Within PBEsol, NiAg₇ in Fm-3m (remark: without LO-TO splitting) is found to have a highest-frequency Γ mode without LO–TO splitting of 204 cm-1.
Within PBEsol, MgC₂ in P4₂/mnm ((001)-plane biaxial strain: -0.5%) (remark: without LO-TO splitting) is found to have a highest-frequency Γ mode without LO–TO splitting of 1941 cm-1.
Sr₂CN₂F₂ in P-3m1 (ε_[1-100] = -0.5%, uniaxial) was studied in SevenNet-l3i5 (machine-learned potential) (remark: without LO-TO splitting), where its highest-frequency Γ mode without LO–TO splitting equals 2136 cm-1.
Within HISS, WIrTiAl in F-43m (lattice fixed to that of NbIrTiAl) (remark: without LO-TO splitting) is found to have a highest-frequency Γ mode without LO–TO splitting of 314 cm-1.
Within r2SCAN, TaMoSi₂C₄ in P3m1 (under 4 GPa pressure) (remark: without LO-TO splitting) is found to have a highest-frequency Γ mode without LO–TO splitting of 775 cm-1.
Within r2SCAN, Cr3N in P-6m2 (remark: doubtful; without LO-TO splitting) is found to have a highest-frequency Γ mode without LO–TO splitting of 534 cm-1.
YMn₂GeSi in I4mm was studied in PBEsol (remark: without LO-TO splitting), where its highest-frequency Γ mode without LO–TO splitting equals 394 cm-1.
Within r2SCAN, MnCoPtNi in Pmmm (-0.75% biaxial strain in the (001) plane) (remark: without LO-TO splitting) is found to have a highest-frequency Γ mode without LO–TO splitting of 273 cm-1.
Within PET-MAD-S 1.6 (machine-learned potential), FrScSe₂ in P6₃/mmc (remark: without LO-TO splitting) is found to have a highest-frequency Γ mode without LO–TO splitting of 280 cm-1.
Within SG4, CaYPd2 in P4/mmm (remark: without LO-TO splitting) is found to have a highest-frequency Γ mode without LO–TO splitting of 215 cm-1.
Within SevenNet-0 (machine-learned potential), CuAl4GaO8 in R3m (remark: without LO-TO splitting) is found to have a highest-frequency Γ mode without LO–TO splitting of 762 cm-1.
Within vdW-DF2, Bi₄Te₄SeS in P2/m (remark: without LO-TO splitting) is found to have a highest-frequency Γ mode without LO–TO splitting of 157 cm-1.
MgYAu₂Cd₂ in P-3m1 was studied in LDA (remark: without LO-TO splitting), where its highest-frequency Γ mode without LO–TO splitting equals 265 cm-1.
Within PBEsol, Pb₂Ge₃C in Cm (under 2 GPa pressure) (remark: without LO-TO splitting) is found to have a highest-frequency Γ mode without LO–TO splitting of 617 cm-1.
SrAgBi in P6₃/mmc was studied in LDA (remark: without LO-TO splitting), where its highest-frequency Γ mode without LO–TO splitting equals 146 cm-1.
C49 HfSi₂ was studied in r2SCAN (remark: without LO-TO splitting), where its highest-frequency Γ mode without LO–TO splitting equals 456 cm-1.
Cd2HgSnS4 in Pmm2 (on the lattice of Cd2HgZnS4) was studied in HSE06 (remark: without LO-TO splitting), where its highest-frequency Γ mode without LO–TO splitting equals 334 cm-1.
Mg2ScIn in P4/mmm was studied in r2SCAN (remark: without LO-TO splitting), where its highest-frequency Γ mode without LO–TO splitting equals 266 cm-1.
stannite Cu₂CdGeSe₄ in I-42m ((001)-plane biaxial strain: -1.2%) was studied in r2SCAN (remark: without LO-TO splitting), where its highest-frequency Γ mode without LO–TO splitting equals 267 cm-1. As measured, unstrained Cu2CdGeSe4 (Pmn21) has a highest zone-centre phonon of 277 cm⁻¹ (powder, 295 K, micro-Raman).
CdI2-type SiS2 in P-3m1 (+1% uniaxial strain along [11-20]) was studied in rev-vdW-DF2 (remark: without LO-TO splitting), where its highest-frequency Γ mode without LO–TO splitting equals 554 cm-1. As measured, unstrained SiS2 (bulk chain structure of edge-sharing tetrahedra, Ibam) has a highest zone-centre phonon of 630 cm⁻¹ (Raman).
SnV₃C₂Ge₂ in Pmm2 was studied in r2SCAN (remark: doubtful; without LO-TO splitting), where its highest-frequency Γ mode without LO–TO splitting equals 658 cm-1.
Cu6InAl in P-6m2 was studied in PET-OMAD-S (machine-learned potential) (remark: without LO-TO splitting), where its highest-frequency Γ mode without LO–TO splitting equals 261 cm-1.
ScIn₃Se₄Te₂ in Cm was studied in MACE-MPA-0+D3(BJ) (machine-learned potential) (remark: without LO-TO splitting), where its highest-frequency Γ mode without LO–TO splitting equals 237 cm-1.
HfTiNb₂Ge₂ in I4mm was studied in PET-MAD-S 1.6 (machine-learned potential) (remark: without LO-TO splitting), where its highest-frequency Γ mode without LO–TO splitting equals 276 cm-1.
Within CHGNet 0.3.0 (machine-learned potential), TaNb₂Cr₂Mo in Cmmm ((010)-plane biaxial strain: +2.4%) (remark: without LO-TO splitting) is found to have a highest-frequency Γ mode without LO–TO splitting of 213 cm-1.
Within PBEsol, ordered SnS₀.₈Te₀.₂ in C2/m (remark: without LO-TO splitting) is found to have a highest-frequency Γ mode without LO–TO splitting of 204 cm-1.
Ni₂AuSn₂ in P3m1 (under 3 GPa pressure) was studied in WC (remark: without LO-TO splitting), where its highest-frequency Γ mode without LO–TO splitting equals 263 cm-1.
Within r2SCAN, Ti₅Ru in Cmmm (+3% [100] uniaxial strain, lateral dimensions fixed) (remark: without LO-TO splitting) is found to have a highest-frequency Γ mode without LO–TO splitting of 250 cm-1.
Within SevenNet-0 (machine-learned potential), Bi4Se3O4 in Amm2 (remark: without LO-TO splitting) is found to have a highest-frequency Γ mode without LO–TO splitting of 374 cm-1.
Na₂TlPBr₆ in R-3 was studied in MACE-MPA-0 (machine-learned potential) (remark: without LO-TO splitting), where its highest-frequency Γ mode without LO–TO splitting equals 260 cm-1.
Within r2SCAN, cubic KTaO₃ (strained +1.8% in shear between [001] and [110]) (remark: without LO-TO splitting) is found to have a highest-frequency Γ mode without LO–TO splitting of 539 cm-1. Measurements on unstrained KTaO3 (cubic perovskite, Pm-3m) find a highest zone-centre phonon of 838 cm⁻¹ (295 K, infrared reflectance).
Zr2N in I41/amd was studied in PET-OMat-S (machine-learned potential) (remark: without LO-TO splitting), where its highest-frequency Γ mode without LO–TO splitting equals 509 cm-1.